DFT results

With PET-OMat-S (machine-learned potential), we obtain for covellite CuS [P63/mmc] a heat of formation of -0.20 eV per atom. As measured, it has a formation enthalpy of -53.1 kJ/mol (covellite, 298.15 K).

Calculations on Si replacing Ga (site 1 of 3) in ordered Ga0.5Al0.5As [P1] (1 in 6) with LDA yield a unit cell dimension a of 4.013 Å, a unit-cell edge length b of 6.486 Å, a lattice constant c of 10.39 Å, an avg. dopant–NN distance (4 neighbors) of 2.391 Å and a change in average atomic volume of -0.003 %.

Calculations on the (100) face of Mg2ZnO3 [C2/m] (12.8 Å film) with rigid-ion Morse (force field) yield a surface formation energy of 1.06 J/m².

Calculations on a neutral missing Zr atom in ordered Zr0.5Ti0.5N [P4/mmm] (32-atom cell, from the pure elements) with PET-OMat-S (machine-learned potential) yield a formation enthalpy of 3.54 eV.

Calculations on the (100) face of rutile-type PdF2 [P42/mnm] (7.2 Å film) with GGA-PBEsol yield a calculated band gap E_g of 0.00 eV.

With LDA, we obtain for P replacing S in 2H-MoS2 [P63/mmc] (under +1.5% of biaxial strain in the (0001) plane, 1 in 16) (remark: doubtful: it includes the strain energy of another functional's geometry) a substitutional energy of 1.71 eV.

With rVV10, we obtain for PbZnO2 [P4mm] an average volume per atom of 16.6 Å³/atom.

With GGA-PBEsol, we obtain for B replacing Si (next to 4 N) in Y2Si3N4O3 melilite (1 in 12) a net spin magnetization integrated over the cell of 0.999 μ_B and a maximum spin magnetic moment on a single atom of 0.138 μ_B.

Calculations on As replacing P in zinc blende AlP (1 in 16) with PBE+D3 yield a calculated widest gap in the density of states around E_F of 1.515 eV and a calculated occupied-unoccupied gap of 1.515 eV. As measured, undoped AlP (F-43m) has a band gap of 2.45 eV (300 K).

With r²SCAN, we obtain for the (100) face of ordered Mg0.2Cd0.8Se0.4Te0.6 [I-4m2] (6.7 Å film) (remark: doubtful: it includes the strain energy of another functional's geometry) a surface formation energy of 0.35 J/m².

Calculations on a neutral missing S atom (site 6 of 7) in Cd6ZnS7 [P1] (28-atom cell, from the pure elements) with GGA-PBEsol yield a formation enthalpy of 2.66 eV.

Calculations on the (11-20) face of LaLuO3 [P3m1] (7.5 Å film) with GGA-PBE yield a mean nearest-neighbor separation of 2.179 Å, a vertical distance between the film's topmost and bottommost nuclei of 6.018 Å and a minimum atomic pair distance r_min of 2.107 Å.

Calculations on ordered Ba0.5Sr0.5PbO3 [Imm2] with r²SCAN yield a calculated band gap E_g of 0.48 eV.

With LDA, we obtain for K2AgInCl6 [Fm-3m] an average volume per atom of 26.2 Å³/atom.

Calculations on HfSe2 [P21/c] with GGA-PBEsol yield an average volume per atom of 22.3 Å³/atom.

With HSE06@PBE, we obtain for SnSiGe2 [I-42d] a calculated band gap E_g of 0.97 eV.

Calculations on ordered Sn0.2Ge0.8Se0.4Te0.6 [Cm] with GGA-PBEsol (remark: doubtful: the gap is so narrow that the bands may be inverted) yield a reciprocal of the direction-averaged inverse hole effective mass of 0.157 mₑ.

Calculations on the (010) face of ordered Hf0.5Zr0.5Si [Pmc21] (5.3 Å film) with GGA-PBE yield a mean nearest-neighbor separation of 2.566 Å, a vertical distance between the film's topmost and bottommost nuclei of 4.218 Å and a minimum atomic pair distance r_min of 2.425 Å.

With GGA-PBEsol, we obtain for CoPd [P4/mmm] a N(E) within ~0.4 eV of E_F of 1.221 states/eV per atom, a spin polarization near E_F of -73.40 %, a maximum spin magnetic moment on a single atom of 1.858 μ_B, an orientationally averaged unscreened plasma frequency of 6.750 eV, a basal-plane Drude plasma energy ħω_p of 6.755 eV and a Drude ħω_p (c-axis component) of 6.739 eV. When CoPd (phase not stated) is measured, the ordered moment is 2 μB (for Co, neutron diffraction).

Calculations on the (0001) face of hcp Ni [P63/mmc] (4.0 Å film) with GGA-PBEsol yield a magnetization M of 0.69 Bohr magnetons per atom.

With rev-vdW-DF2, we obtain for neutral antisite Se on the Te sublattice in MoSeTe [P-6m2] (under -0.75% of biaxial strain in the (0001) plane, 24-atom cell, from the pure elements) a formation enthalpy of -0.81 eV.

With GGA-PBEsol, we obtain for a neutral missing Co atom (next to 8 Fe, 3 Ni and 1 Pd) in Fe6Co3PdNi2 [Cmmm] (24-atom cell, from the pure elements) a formation enthalpy of 1.90 eV.

Calculations on a sheet of MoTe2 [P21/m] (2 layers) with PBE+D3(BJ) yield a cleaving energy of 0.62 J/m².

Calculations on Cs4LiFeBr8 [P4/mmm] with WC (remark: doubtful: the moment doesn't fit the electron count, so bands are partly filled on this k-mesh) yield a maximum spin magnetic moment on a single atom of 2.668 μ_B.

Calculations on an isolated sheet of GaS [R-3m] (3 layers) with r²SCAN+rVV10 yield an ionisation energy of 6.03 eV. When GaS (P63/mmc) is measured, the ionisation energy is 6.5 eV (ultraviolet photoemission in ultrahigh vacuum).

With rVV10, we obtain for a neutral W-on-Mo antisite (site 2 of 2) in WMo3Te8 [P-6m2] (36-atom cell) a calculated widest gap in the density of states around E_F of 0.706 eV and a calculated occupied-unoccupied gap of 0.706 eV.

With PBE+D3(BJ), we obtain for a (010) surface slab of Ga2AlNP2 (about 7 Å thick (on the ordered crystal's own axes), with Sb for the outermost P) an electron affinity χ of 3.62 eV.

Calculations on the (001) face of ordered Hf0.5Ti0.5O2 [P2/c] (7.6 Å film) with GGA-PBE yield a calculated smallest direct gap of 2.293 eV.

With GGA-PBEsol, we obtain for the (11-20) face of Ge5Si2C [P3m1] (9.4 Å film) an electron affinity χ of 4.50 eV.

With GGA-PBEsol, we obtain for an isolated sheet of ordered SiSe1.5S0.5 (remark: doubtful: it includes the strain energy of another functional's geometry) a mixing energy relative to isostructural SiS2 and SiSe2 sheets of 2.308 meV atom⁻¹.

Calculations on the (001) face of GeSiN2O [P21] (4.8 Å film) with r²SCAN+D3(BJ)-ATM yield a calculated band gap E_g of 2.91 eV.

Calculations on H replacing O in Ge2N2O [Cmc21] (25% H) with GGA-PBE yield a calculated widest gap in the density of states around E_F of 1.480 eV and a calculated occupied-unoccupied gap of 0.000 eV.